Simulation summary

PET-MAD-S 1.6 (machine-learned potential) run on RuTi in P4/nmm finished: formation energy from the elements = -0.37 eV atom⁻¹ [measured: RuTi (Pm-3m): formation enthalpy -154 kJ/mol, or -0.798 eV per atom (by calorimetry)]
rSCAN run on tetragonal SiS2 finished: formation energy from the elements = -0.75 eV atom⁻¹ [measured: SiS2 (Ibam): formation enthalpy -250 kJ/mol (298 K, thermochemical tables)]